Q: What does r2SCAN give for In2IrO6 (P4_2/mnm)?
A: The highest magnetic moment on any atom is 0.38 Bohr magnetons, the magnetization is 0.00 T and the energy change from FM to the most stable non-FM ordering is -18 meV per magnetic atom.

Task: estimate the r2SCAN result for CMn3Si (Cmcm).
Answer: highest magnetic moment on any atom 2.42 Bohr magnetons, magnetization 1.58 T, modulus of the electron spin polarization P(E_F) 37 % and energy change from FM to the most stable non-FM ordering 57 meV per magnetic atom

Q: What does r2SCAN give for Fe4HfMn3Ta3Zn (P3m1) (remark: the magnetic order is undecided)?
A: The highest magnetic moment on any atom is 2.59 Bohr magnetons, the magnetization is 0.60 T, the modulus of the electron spin polarization P(E_F) is 1 % and the energy change from FM to the most stable non-FM ordering is -16 meV per magnetic atom.

Task: estimate the r2SCAN result for AgGaO5Si (P1) (remark: the magnetic order is undecided).
Answer: highest magnetic moment on any atom 0.58 Bohr magnetons, magnetization 0.03 T and energy change from FM to the most stable non-FM ordering -2 meV per magnetic atom

Q: What does r2SCAN+U give for CrNa2O6Tc (P2_1/c)?
A: The highest magnetic moment on any atom is 2.08 Bohr magnetons, the magnetization is 0.00 T and the energy change from FM to the most stable non-FM ordering is -145 meV per magnetic atom.

Task: estimate the r2SCAN result for KTcAs (P4/nmm).
Answer: highest magnetic moment on any atom 0.65 Bohr magnetons, magnetization 0.11 T, modulus of the electron spin polarization P(E_F) 30 % and energy change from FM to the most stable non-FM ordering 14 meV per magnetic atom

Q: What does r2SCAN+U give for Cu2NiO3 (C2/m)?
A: The highest magnetic moment on any atom is 1.64 Bohr magnetons, the magnetization is 0.00 T and the energy change from FM to the most stable non-FM ordering is -106 meV per magnetic atom.

Task: estimate the r2SCAN+U result for BaFe6K2O11 (P4bm).
Answer: highest magnetic moment on any atom 3.70 Bohr magnetons, magnetization 0.00 T and energy change from FM to the most stable non-FM ordering -292 meV per magnetic atom

Task: estimate the r2SCAN+rVV10 result for V2Au3P3 (P-62m) (remark: the magnetic order is undecided).
Answer: highest magnetic moment on any atom 1.81 Bohr magnetons, magnetization 0.00 T, modulus of the electron spin polarization P(E_F) 0.00 % and energy change from FM to the most stable non-FM ordering -2 meV per magnetic atom

Q: What does r2SCAN give for Sb4Sc3Sr3 (C2/m) (remark: the magnetic order is undecided)?
A: The highest magnetic moment on any atom is 0.39 Bohr magnetons, the magnetization is 0.00 T, the modulus of the electron spin polarization P(E_F) is 0.00 % and the energy change from FM to the most stable non-FM ordering is -1 meV per magnetic atom.

Task: estimate the r2SCAN+U result for MgV2O4 (I41/a).
Answer: highest magnetic moment on any atom 1.51 Bohr magnetons, magnetization 0.00 T and energy change from FM to the most stable non-FM ordering -24 meV per magnetic atom
Experiment gives MgV2O4 (tetragonally distorted spinel, I-4m2) an ordered moment of 0.47 μB (for V, neutron diffraction).

Q: What does r2SCAN give for SrCa2In2N4 (P21/m)?
A: The highest magnetic moment on any atom is 0.26 Bohr magnetons, the magnetization is 0.00 T and the modulus of the electron spin polarization P(E_F) is 0.00 %.

Q: What does r2SCAN give for BMn3 (I-4) (remark: the magnetic order is undecided)?
A: The highest magnetic moment on any atom is 2.87 Bohr magnetons, the magnetization is 0.00 T and the modulus of the electron spin polarization P(E_F) is 0.00 %.

Q: What does r2SCAN+U+rVV10 give for FeO6Se2Sn (P-1)?
A: The highest magnetic moment on any atom is 3.92 Bohr magnetons, the magnetization is 0.00 T and the energy change from FM to the most stable non-FM ordering is -161 meV per magnetic atom.

Task: estimate the r2SCAN result for Sr2La2FeTi3SiN7 (P21/m).
Answer: highest magnetic moment on any atom 2.32 Bohr magnetons, magnetization 0.00 T and modulus of the electron spin polarization P(E_F) 0.00 %

Task: estimate the r2SCAN result for CoIr (Pnma).
Answer: highest magnetic moment on any atom 1.92 Bohr magnetons, magnetization 0.96 T, modulus of the electron spin polarization P(E_F) 2 % and energy change from FM to the most stable non-FM ordering 68 meV per magnetic atom